First-principles data

Calculations on Ge3La2NiRh4 (space group #115) with DFT (r2SCAN) yield a second-order elastic constant C11 of 192 GPa, a second-order elastic constant C12 of 107 GPa, a second-order elastic constant C13 of 122 GPa, a second-order elastic constant C33 of 195 GPa, a second-order elastic constant C44 of 46.4 GPa and a second-order elastic constant C66 of 51.0 GPa.

With DFT (r2SCAN), we obtain for the 193Ir Mössbauer resonance in Ba2GeIr3O12 (space group #166) an isomeric shift of iridium referred to Ir metal of 0.29 mm/s.

Calculations on Cu2F7KTl2 (space group #139) with DFT (r2SCAN) yield a magnetization M of 0.00 μB/atom.

Calculations on GeLa2Ni4P3 (space group #99) with DFT (r2SCAN) (remark: metallic, and in good metals electrons carry most of the heat) yield a Pugh ratio (K/G) of 1.60, a longitudinal wave speed cL of 5.26 km/s, a speed of sound (transverse waves) of 3.07 km/s, an average sound speed v_avg of 3.41 km/s, a ΘD of 403 K and a κ_min of 1.0 W/m-K. In experiments on LaNi2P1.5Ge0.5 (alloy, I4/mmm), the Debye temperature is 394 K (calorimetric, T^3 term of heat capacity).

With DFT (r2SCAN), we obtain for SrYAu2Ga2 (space group P-3m1) an interband ε2 at 3 eV of 8.2 and an interband ε2 at 5 eV of 7.5.

Calculations on CdCsSe3Y (space group #63) with hybrid DFT (HSE06) yield a calculated Eg of 3.14 eV. Measurements on CdCsSe3Y (Cmcm) find an optical gap of 2.54 eV (for light along the 11.1 Å axis, at an unstated temperature, by optical absorption, on a single crystal).

Calculations on Na4S8TiY3 (space group #166) with DFT (r2SCAN) yield an average electron effective mass of 3.10 m₀.

With r2SCAN shifted to the HSE06 gap, we obtain for Sr2MgMoO6 (strontium magnesium molybdate) (space group #14) a direct optical absorption onset E_onset at 1 μm⁻¹ of 3.81 eV, a calculated E_onset − Eg of 0.25 eV, a direct optical absorption onset E_onset at 10 μm⁻¹ of 4.16 eV, an α at 589 nm (direct transitions only) of 0.00 per μm and a photovoltaic efficiency limit of a 0.5 μm film from direct optical transitions of 0.4 %.